| Compound | Space group | System | observed | Theory | Remark | VBM depth below vacuum [eV] |
|---|---|---|---|---|---|---|
| LiSiNO | Pca21 | (100) surface, 13.1 Å film | - | GGA-PBE | - | 5.96 |
| 3R-MoS2 | #160 | two-dimensional structure, number of layers: 3 | MoS2 (2H monolayer, P63/mmc): ionisation energy = 6.02 eV (monolayer, UPS) | LDA | doubtful | 5.53 |
| zinc-blende BP | - | (110) surface plane, film thickness 14.4 Å | - | GGA-PBE | - | 5.30 |
| Li2SnN2 | #164 | (11-20) surface plane, film thickness 8.1 Å | - | HSE | - | 4.97 |